DFT results

We ran GGA-PBEsol on Cd2OSe (space group P4/nmm) and found that its density of states within about 0.2 eV of the Fermi level is 0.191 states/eV per atom.

When RuMoNb2 (space group P4/mmm) is calculated with MACE-MPA-0 (machine-learned potential), the formation energy is -0.22 eV per atom.

When HfMnCu2S4 (space group I-42m) (-1% biaxial strain in the (010) plane) is calculated with HSE, the lattice constant a is 7.793 Å, the lattice constant b is 7.949 Å, the lattice constant c is 10.64 Å, the density is 4.924 g/cm³, the mean distance to the nearest neighbour is 2.356 Å and the shortest distance from Hf to its first shell of neighbours is 2.399 Å.

When InCu3Sb2 (space group Cmcm) is calculated with GGA-PBEsol, the calculated band gap is 0.00 eV.

When PbCuNi2 (space group Pmmn) is calculated with r²SCAN, the density is 11.66 g/cm³, the mean distance to the nearest neighbour is 2.546 Å, the lattice constant a is 4.321 Å, the lattice constant b is 5.485 Å, the lattice constant c is 4.665 Å and the mean distance from the Pb site to its 12 nearest neighbours is 2.723 Å.

When Co5Ca (space group P6/mmm) is calculated with GGA-PBEsol, the volume is 13.3 Å³ per atom.

We ran r2SCAN+SOC on L12 triuranium silicide and found that its formation energy is -0.23 eV per atom. Measurements on U3Si (I4/mcm) find a formation enthalpy of -105 kJ/mol (at 298 K, by calorimetry).

When PbSnSTe (space group R3m) is calculated with TM (remark: doubtful: it includes the strain energy of another functional's geometry), the formation energy is -0.42 eV per atom.

We ran rigid-ion Morse (force field) on NiBa3O4 (space group R-3c) (+1% biaxial strain in the (0001) plane) and found that its energy relative to the unstrained cell is 1.482 meV/atom and its mean in-plane stress, positive in tension is 1.229 GPa.

When AgAlSiS4 (space group I-4) is calculated with PBEsol+D3(BJ), the mean electron effective mass is 0.29 electron masses.

When Zn2SeS (space group Pmc21) is calculated with HLE17, the hole mass (harmonic mean over directions) is 0.540 m_e and the median energy of the optical transitions is 6.633 eV.

When Na2HCl (space group P4/mmm) is calculated with PBEsol+D3, the onset of strong absorption (10 per μm) is 4.179 eV, the reflectance at 589 nm is 8.061 %, the refractive index at 589 nm is 1.793, the extinction coefficient at 589 nm is 0.000, the refractive index at 193 nm is 1.409 and the extinction coefficient at 193 nm is 0.949.

We ran LDA on Si2H2Cl4 (space group P21/c) and found that its mean electron effective mass is 1.21 electron masses.

When Zn2PN3 (space group Cmce) is calculated with GLLB-SC, the hole mass (harmonic mean over directions) is 1.591 m_e.

We ran r²SCAN on VNa2CsO4 (space group I-42m) and found that its formation energy is -2.36 eV per atom.

We ran HSE on CdPd (space group Pm-3m) and found that its density of states within about 0.2 eV of the Fermi level is 0.347 states/eV per atom.